Simulation summary

Calculations on K₂LiSbS₄ (space group I4̄2m, tetragonal) with r2SCAN+rVV10 yield a cell volume per atom of 24 Å³/atom.

Calculations on BaIr₄Ga₆ (space group P6̄m2, hexagonal) with DFT (r2SCAN) yield a cell volume per atom of 17 Å³/atom.

Calculations on KNaBa2I6 (space group R3) with r2SCAN+rVV10 yield a cell volume per atom of 47 Å³/atom.

With DFT (r2SCAN), we obtain for CrNi₁₂Cu₃ (space group P4/mmm, tetragonal) a cell volume per atom of 11 Å³/atom.

Calculations on ScCuSn (space group P6̄2m, hexagonal) with DFT (r2SCAN) yield a cell volume per atom of 19 Å³/atom.

Calculations on YRh₃As (space group I4mm, tetragonal) with DFT (r2SCAN) yield a cell volume per atom of 17 Å³/atom.

Calculations on C₃₂H₃₆AsClNO₄Rh (space group P1, triclinic) with r2SCAN+rVV10 yield a cell volume per atom of 9 Å³/atom.

With DFT (r2SCAN), we obtain for LaAu₃Al (space group P6₃/mmc, hexagonal) a cell volume per atom of 21 Å³/atom.

Calculations on C₁₅H₁₄N₄O₅ (space group P1̄, triclinic) with r2SCAN+rVV10 yield a cell volume per atom of 9 Å³/atom.

Calculations on Sc₄AgIn₂Ga (space group R3̄m, rhombohedral) with DFT (r2SCAN) yield a cell volume per atom of 21 Å³/atom.

With DFT (r2SCAN), we obtain for Hf₃SnCN (space group P3̄m1, trigonal) a cell volume per atom of 15 Å³/atom.

With r2SCAN+rVV10, we obtain for (O₂)Sb(Cl₂)F₆ (space group P1̄, triclinic) a cell volume per atom of 16 Å³/atom. Measurements on (O2)Sb(Cl2)F6 (P-1) find a volume of 17.05 Å³/atom (120 K, diffraction).

With r2SCAN+U, we obtain for AgCu₄F₇ (space group Imm2, orthorhombic) a cell volume per atom of 12 Å³/atom.

Calculations on Zr2TiBi (space group P4/mmm) with DFT (r2SCAN) yield a cell volume per atom of 22 Å³/atom.

Calculations on In₂WO₆ (space group Pnnm, orthorhombic) with DFT (r2SCAN) yield a cell volume per atom of 13 Å³/atom.

With r2SCAN+rVV10, we obtain for KNa₅Bi₂ (space group P3m1, trigonal) a cell volume per atom of 33 Å³/atom.

With DFT (r2SCAN), we obtain for VFe₅Si₄ (space group P4/mmm, tetragonal) a cell volume per atom of 10 Å³/atom.

With DFT (r2SCAN), we obtain for Pt5Zn2Si (space group Pbam) a cell volume per atom of 14 Å³/atom.

With DFT (r2SCAN), we obtain for Ti3NiRh2 (space group P4/mmm) a cell volume per atom of 14 Å³/atom.

Calculations on La3TcO6(BO3) (space group P63) with DFT (r2SCAN) yield a cell volume per atom of 13 Å³/atom.

Calculations on Tl₃PaPu₂Te₆ (space group C2/m, monoclinic) with r2SCAN+rVV10 yield a cell volume per atom of 36 Å³/atom.

With r2SCAN+rVV10, we obtain for Ta2OCl8 (space group C2/m) a cell volume per atom of 30 Å³/atom.

Calculations on Y5Fe2Zn (space group I4/mcm) with DFT (r2SCAN) yield a cell volume per atom of 25 Å³/atom.

Calculations on Li₈Hg₂In (space group R3̄m, rhombohedral) with DFT (r2SCAN) yield a cell volume per atom of 18 Å³/atom.

With DFT (r2SCAN), we obtain for Y₂RuZn₁₆ (space group R3m, rhombohedral) a cell volume per atom of 15 Å³/atom.

Calculations on C₁₀H₁₈N₈S₂ (space group C2/c, monoclinic) with r2SCAN+rVV10 yield a cell volume per atom of 9 Å³/atom.

With DFT (r2SCAN), we obtain for Ti₂(PO₄)₂(SO₄) (space group Cc, monoclinic) a cell volume per atom of 13 Å³/atom.

With r2SCAN+U+rVV10, we obtain for RbMoCl₆ (space group C2/c, monoclinic) a cell volume per atom of 26 Å³/atom.

With DFT (r2SCAN), we obtain for Sc₄AlC₂Sb (space group P6̄m2, hexagonal) a cell volume per atom of 18 Å³/atom.

With r2SCAN+rVV10, we obtain for Rb2KAlP2 (space group Ibam) a cell volume per atom of 30 Å³/atom.

With r2SCAN+rVV10, we obtain for C₃H₇BaN₃O₃S₃ (space group P2₁/c, monoclinic) a cell volume per atom of 12 Å³/atom. In experiments on it, the volume is 12.47 Å³/atom (173 K, diffraction).

Calculations on Y₂TiSi₂ (space group P4/mbm, tetragonal) with DFT (r2SCAN) yield a cell volume per atom of 21 Å³/atom.